Calculated properties

| formula | symmetry | case | functional | remark | calculated smallest direct gap [eV] | expt. |
|---|---|---|---|---|---|---|
| Ga2NP(110) surface | Pmc21, orthorhombic | thickness t = 9.1 Å | HISS | - | 2.790 | - |
| ZnLi4N2(11-20) surface | R-3m, rhombohedral | thickness t = 5.4 Å | hybrid DFT (HSE06) | - | 2.003 | - |
| NbAgRb2S4 | - | (010) thin film, around 14 angstroms thick, outermost sulfur swapped out for selenium | hybrid DFT (HSE06) | - | 2.360 | - |
| Li2O | Pnma | (001) surface, 8.7 Å film | hybrid DFT (HSE06) | - | 3.828 | - |
| AlIn4N5(010) surface | Cm, monoclinic | thickness t = 3.4 Å | hybrid DFT (HSE06) | doubtful: the cells may differ in a second way, such as a distortion that only some of them made, so their differences needn't come from the stated change | 2.016 | - |
| Cu2TlCsCl4 | I222, orthorhombic | - | r²SCAN+SOC | - | 2.473 | - |
| double perovskite PtZnLa2O6(010) surface | - | thickness t = 11.4 Å | r²SCAN+D3(BJ) | - | 0.833 | - |
| PbMgBr4 | P2/m, monoclinic | 2D slab, 2 layers thick | rVV10 | - | 3.306 | - |
| HgCd3S2Se2(11-20) surface | R3m, rhombohedral | thickness t = 4.2 Å | DFT (LDA) | - | 1.751 | - |
| TiZrMgO5(001) surface | C2/m, monoclinic | thickness t = 10.2 Å | HSEsol | - | 3.657 | - |
| KBH4(100) surface | P42/nmc, tetragonal | thickness t = 4.6 Å | HISS | - | 7.205 | - |
| GaIn4NAs4(100) surface | I-4, tetragonal | thickness t = 9.1 Å | DFT (r2SCAN) | - | 1.262 | - |
| NaCuBrI | P3m1 | (11-20) surface, 4.3 Å film | HISS | - | 4.287 | - |
| La2MgSiO6(100) surface | I4/m, tetragonal | thickness t = 10.7 Å | DFT (r2SCAN) | - | 4.320 | - |
| AgH3NBr(010) surface | P21/m, monoclinic | thickness t = 14.8 Å | HISS | - | 4.295 | - |
| CuAgS(100) surface | Pnma, orthorhombic | thickness t = 11.9 Å | DFT (PBEsol) | - | 0.334 | bulk CuAgS (room-temperature orthorhombic (beta), Cmc21): band gap = 1.25 eV (powder, 300 K, diffuse reflectance) |
| NaAlSe2 | I4/mcm | (100) surface, 3.8 Å film | HISS | - | 4.292 | - |
| TiHfS4(100) surface | P21, monoclinic | thickness t = 11.6 Å | HSE12 | - | 1.591 | - |
| Rb4SSe(11-20) surface | R-3m, rhombohedral | thickness t = 11.0 Å | PBEsol+D3 | - | 1.358 | - |
| Zn3MgO4 | C2/m, monoclinic | - | DFT (r2SCAN) | - | 1.885 | Zn3MgO4 (alloy, P63mc): band gap = 3.83 eV (film, optical absorption) |
| MgBaSi(010) surface | Pnma, orthorhombic | thickness t = 11.9 Å | hybrid DFT (HSE06) | - | 0.441 | - |
| MoSSe | Pnnm, orthorhombic | 2D slab, 2 layers thick | MVS | - | 1.781 | - |
| Rb2AsOF5(100) surface | I4mm, tetragonal | thickness t = 5.9 Å | DFT (PBEsol) | - | 3.602 | - |
| ZnCd2Mg2S5(010) surface | Cm, monoclinic | thickness t = 6.0 Å | hybrid DFT (HSE06) | - | 3.455 | - |